DFT results

| crystal | symmetry | system | experiment | method | remark | result |
|---|---|---|---|---|---|---|
| Cu3NbS3Se | R3m | neutral S vacancy, 32-atom cell | - | HSE06 | - | theoretical widest band gap in the vicinity of the Fermi level 1.964 eV; theoretical occupied-unoccupied gap 1.964 eV |
| AgNCO | #63 | - | optical gap = 4.0 eV (optical) | HSE06+D3(BJ) | - | theoretical widest band gap in the vicinity of the Fermi level 3.308 eV; theoretical occupied-unoccupied gap 3.308 eV |
| MgBeZn₂Te₄ | #156 | neutral beryllium antisite on the zinc site (site 1 of 2), 32-site supercell | - | HSE06 | - | theoretical widest band gap in the vicinity of the Fermi level 2.655 eV; theoretical occupied-unoccupied gap 2.655 eV |
| BaCuP₂O₇ | #2 | - | - | r²SCAN | - | theoretical widest band gap in the vicinity of the Fermi level 3.080 eV; theoretical occupied-unoccupied gap 1.505 eV |
| HgZn₂Te₃ | #5 | neutral interstitial hydrogen atom, 24-site supercell | - | HSE06 | - | theoretical widest band gap in the vicinity of the Fermi level 0.867 eV; theoretical occupied-unoccupied gap 0.000 eV |
| Ga₂Al₂N₃P | #35 | - | - | HSEsol | - | theoretical widest band gap in the vicinity of the Fermi level 0.807 eV; theoretical occupied-unoccupied gap 0.807 eV |
| chalcopyrite ZnSiP₂ | #122 | - | band gap = 2.05 eV (chalcopyrite, single crystal, 298 K, approximate value) | PBE0 | - | theoretical widest band gap in the vicinity of the Fermi level 2.664 eV; theoretical occupied-unoccupied gap 2.664 eV |
| Be₄CoAl | #216 | - | - | r²SCAN0 | - | theoretical widest band gap in the vicinity of the Fermi level 1.507 eV; theoretical occupied-unoccupied gap 1.507 eV |
| ZnSiO₃ | #72 | - | - | M06-SX | - | theoretical widest band gap in the vicinity of the Fermi level 5.734 eV; theoretical occupied-unoccupied gap 5.734 eV |
| HgZn2S2Se | P3m1 | - | - | HSE06 | - | theoretical widest band gap in the vicinity of the Fermi level 1.626 eV; theoretical occupied-unoccupied gap 1.626 eV |
| La₅AgTe₈ | #82 | neutral silver antisite on the tellurium site (site 1 of 2), 28-site supercell | - | HSE06 | - | theoretical widest band gap in the vicinity of the Fermi level 1.040 eV; theoretical occupied-unoccupied gap 0.000 eV |
| Cr2Si2O7 | C2/m | Zn substituting for Cr, 1 in 6 | - | HSE06 | not the ground state | theoretical widest band gap in the vicinity of the Fermi level 3.321 eV; theoretical occupied-unoccupied gap 0.049 eV; net spin magnetic moment per cell 14 μB; maximum atom-resolved spin moment 2.600 μB |
| MgPdF₆ | #148 | - | - | r²SCANh | - | theoretical widest band gap in the vicinity of the Fermi level 3.511 eV; theoretical occupied-unoccupied gap 3.511 eV |
| CdZn₆Se₃Te₄ | #8 | sulfur-on-tellurium substitution (site 2 of 4), on 1 of 12 sublattice sites | - | r²SCAN | - | theoretical widest band gap in the vicinity of the Fermi level 0.950 eV; theoretical occupied-unoccupied gap 0.950 eV |
| CuAu-ordered CuInS₂ | - | antimony-on-indium substitution, with 6.25% antimony | undoped CuInS2 (I-42d): band gap = 1.5 eV (optical absorption and thermoreflectance) | TASK | - | theoretical widest band gap in the vicinity of the Fermi level 0.940 eV; theoretical occupied-unoccupied gap 0.940 eV |
| ordered AlP₀.₅As₀.₅ | #160 | - | - | SCAN+rVV10 | - | theoretical widest band gap in the vicinity of the Fermi level 1.557 eV; theoretical occupied-unoccupied gap 1.557 eV |
| stannite Cu2ZnGeS4 | I-42m | Co substituting for Cu, 1 in 10 | undoped Cu2ZnGeS4 (stannite, I-42m): band gap = 2.25 eV (300 K, direct) | SOGGA | - | theoretical widest band gap in the vicinity of the Fermi level 0.246 eV; theoretical occupied-unoccupied gap 0.000 eV |
| Zr₂N₂Se | #194 | - | - | r²SCAN+D3(BJ)-ATM | - | theoretical widest band gap in the vicinity of the Fermi level 0.670 eV; theoretical occupied-unoccupied gap 0.670 eV |
| K3H2GeNO3 | P-1 | neutral H vacancy (site 2 of 2), 40-atom cell | - | GGA-PBEsol | doubtful | theoretical widest band gap in the vicinity of the Fermi level 2.559 eV |
| YScInN₃ | #5 | - | - | DD-r²SCANH | - | theoretical widest band gap in the vicinity of the Fermi level 2.743 eV; theoretical occupied-unoccupied gap 2.743 eV |
| TiGeO4 | Cm | neutral H interstitial, 36-atom cell | - | PBEsol0 | - | theoretical widest band gap in the vicinity of the Fermi level 3.838 eV; theoretical occupied-unoccupied gap 1.081 eV; net spin magnetic moment per cell 1 μB; maximum atom-resolved spin moment 0.388 μB |
| polar orthorhombic HfO₂ | #29 | - | HfO2 (phase not stated): band gap = 5.8 eV (approximate) | HISS | - | theoretical widest band gap in the vicinity of the Fermi level 6.978 eV; theoretical occupied-unoccupied gap 6.978 eV |
| rhombohedral BiAlO3 | R3c | Er substituting for Bi, 1 in 8 | - | r²SCANh | doubtful | theoretical widest band gap in the vicinity of the Fermi level 4.185 eV |
| alpha-cristobalite-type BeF₂ | - | oxygen-on-fluorine substitution, on 1 of 16 sublattice sites | - | HISS | doubtful | theoretical widest band gap in the vicinity of the Fermi level 5.635 eV |